Simulation summary

Ge2N2O in Imm2, (110) facet, 11.8 Å thick by HSE06 => calculated energy gap 2.98 eV
γ-GaSe in R3m, two-dimensional structure, 3L by r²SCAN+D3(BJ) => calculated minimum direct band gap 1.840 eV; vs expt.: GaSe (R3m): band gap 2.3 eV (film, doped, 3 layers, 77 K, Scanning tunnelling spectroscopy)
magnesium mercury zinc oxide Mg3HgZn2O6 in P1 by PBEsol => cell length a 3.296 Å, unit-cell edge length b 5.299 Å, lattice parameter c 8.868 Å, mass per unit volume 5.458 g/cc, average nearest-neighbor distance 1.987 Å, mean interatomic distance between mercury and its 4 nearest neighbouring atoms 2.243 Å
MnSe2O6 in P21/c, Sb(Se) defect, dopant: Sb, 25% by HSE06 => calculated widest DOS gap near the Fermi level EF 1.675 eV, calculated HOMO-LUMO energy gap ΔEHL 1.675 eV, cell spin magnetic moment 5 μB, highest spin magnetic moment among all atomic sites 2.943 μB
intermetallic TiNbAl4 in Amm2 by revPBE (remark: doubtful: it includes the strain energy of another functional's geometry) => formation energy from the elements -0.34 eV/atom
RhCuAl2 in C2/m, (010) surface, 4.3 Å film by PBEsol => work function 4.33 eV
tungstenite (WS2) in P63/mmc, W(S)⁰ defect, 24-site supercell, μ_S at the S-rich limit by rev-vdW-DF2 => formation energy E_f 9.35 eV
Hg, (001) thin film, thickness ≈ 8 Å, Li substituted for the outermost Hg by r2SCAN => work function 3.09 eV
aluminum indium phosphide AlInP2 in P-4m2 by GW (G₀W₀@PBE) => calculated energy gap 2.07 eV; vs expt.: In0.5Al0.5P (zincblende random alloy, F-43m): smallest direct gap 2.6 eV (film, low-temperature optical absorption)
MgHg2Te3 in I-4m2 by MACE-MPA-0 (machine-learned potential) => mean atomic volume 36.3 Å3/atom
Bi2Sb2SeTe5 in Cm by SevenNet-l3i5+D3(BJ) (machine-learned potential) => bulk modulus 37 GPa
C15 ZrZn2 in Fd-3m, neutral H interstitial, 24-atom cell by PBE => greatest distance moved by any host atom 0.098 Å
cesium silver fluoride Cs2AgF4 in I4/mmm, (001) facet, 14.8 Å thick by PBE => average nearest-neighbor distance 2.473 Å, separation of the film's two opposite outermost atomic planes 11.80 Å, closest atom–atom distance 2.185 Å
nickel tin arsenide NiSnAs2 in R3m by PBE => formation energy from the elements -0.02 eV/atom
lithium antimonide Li3Sb in Pm-3m, Li(Sb)⁰ defect, 32-site supercell, μ_Li at the Li-rich limit by MACE-MPA-0 (machine-learned potential) => formation energy E_f -0.89 eV
lithium niobium bismuth oxide Li2NbBiO6 in R-3, (11-20) facet, 10.5 Å thick by HSE06@PBE => calculated energy gap 2.19 eV
stishovite (SiO2) in P42/mnm, (001) facet, 5.4 Å thick by PBEsol => specific surface energy 1.28 J m-2; vs expt.: SiO2 (amorphous): mean surface energy 0.259 J/m² (296 K, surface in air, HF solution calorimetry)
tin silicide Sn3Si7 in Cm, V(Si)⁰ defect (site 1 of 7), calculated in a cell of 30 atoms by r2SCAN (remark: doubtful) => cell spin magnetic moment 0.498 μB, highest spin magnetic moment among all atomic sites 0.087 μB
indium gallium phosphide InGaP2 in Pmn21 by PET-OMAD-S+D3(BJ) (machine-learned potential) => formation energy from the elements -0.24 eV/atom
B4 MgS, (10-10) facet, 13.9 Å thick by LDA => ionisation energy 6.55 eV
VO2(R), (001) facet, 4.3 Å thick by r2SCAN => electron affinity (EA) 5.14 eV
SiGe in Imm2, Si(Ge)⁰ defect (site 4 of 5), calculated in a cell of 50 atoms by PBE => average outward displacement of the defect's nearest neighbors -0.045 Å, greatest distance moved by any host atom 0.045 Å
Hf3S2Se2Te2 in C2/m, two-dimensional structure, 2L by rev-vdW-DF2 => electronic density of states near the Fermi level (within about 0.2 eV) 0.170 states/eV per atom
tantalum niobium nitride TaNbN2 in Imm2, (100) facet, 5.9 Å thick by PBEsol => average nearest-neighbor distance 2.097 Å, separation of the film's two opposite outermost atomic planes 4.237 Å, closest atom–atom distance 2.033 Å